DFT results

GGA-PBEsol gives Al2BaB2O7 (R32) (biaxially strained by +1.5% in the (0001) plane) (remark: doubtful) a hole effective mass (harmonic mean over directions) of 4.137 m₀.
PET-OMAD-S (machine-learned potential) gives K2CuAs (Cmcm) an average volume per atom of 27.0 Å³/atom.
AM05 gives NiCoO2 (P2/m) (remark: doubtful) a density of states within about 0.4 eV of the Fermi energy of 1.028 states/eV per atom.
GGA-PBE gives thortveitite-type YPS (uniaxial strain ∥ [001]: +1%, transverse dimensions constant) an average nearest-neighbor distance of 1.759 angstrom, a minimum first-shell distance around Si of 1.642 angstrom and a first-shell Si bond distance (max.) of 1.652 angstrom.
GGA-PBE predicts that Ge2Sb2Te5 (Cm) (+2% biaxial strain in the (001) plane) has a first-shell Sb bond distance (max.) of 3.351 angstrom and a strain along the (001) plane normal of -0.589 %.
GGA-PBE predicts that InB3N4 (P-43m) has an E_f of -0.14 eV per atom.
GGA-PBEsol gives a sheet of WTe2 a theoretical bandgap of 1.20 eV.
PET-OMAD-S (machine-learned potential) gives In3NPAs (P3m1) a lowest optical phonon frequency at Γ (imaginary shown as negative) of 36.79 cm^-1.
GGA-PBEsol gives VTi3Si4 (Pmmm) (uniaxial strain ∥ [100]: +2.4%, transverse dimensions constant) a density of states within about 0.2 eV of the Fermi energy of 0.668 states/eV per atom and a stress along the uniaxial loading direction (positive for tension) of 5.293 GPa.
GGA-PBE predicts that In2O3 (diindium trioxide) (Pbca) has an average volume per atom of 13.0 Å³/atom. In experiments on In2O3 (R-3c), the volume is 12.61 Å³/atom (diffraction).
PET-MAD-S 1.6 (machine-learned potential) predicts that YLiS2 (R-3m) has a G_Hill of 31.97 GPa, a Young's modulus (Voigt–Reuss–Hill average) of 79.16 GPa, a stiffness matrix element C11 of 119.3 GPa, a stiffness matrix element C12 of 29.55 GPa, a stiffness matrix element C13 of 22.32 GPa and a stiffness matrix element C33 of 77.73 GPa.
PET-MAD-S 1.6 (machine-learned potential) predicts that GaScYN3 (P3m1) has a lowest optical phonon frequency at Γ (imaginary shown as negative) of 90.22 cm^-1.
r²SCAN predicts that SnZrPb2O6 (R3m) has a theoretical bandgap of 3.48 eV.
r²SCAN predicts that LaAgKCsCl6 (F-43m) has a hole effective mass (harmonic mean over directions) of 0.936 m₀.
PET-OMat-S (machine-learned potential) predicts that ZnAg3 (Pm-3m) (keeping the Pt3Zn lattice) has a lowest optical phonon frequency at Γ (imaginary shown as negative) of 129.1 cm^-1.
GGA-PBEsol predicts that Cd4SSe3 (Cm) has an average volume per atom of 27.4 Å³/atom.